Formula  Space group  Functional  Volume [Å³ per atom]  measured
wurtzite AlAs  P63mc  r²SCAN  22.9  AlAs (F-43m): volume 22.67 Å³/atom (diffraction)
ordered CuCl0.2Br0.8  I4/mmm, no. 139  PBE  19.3  -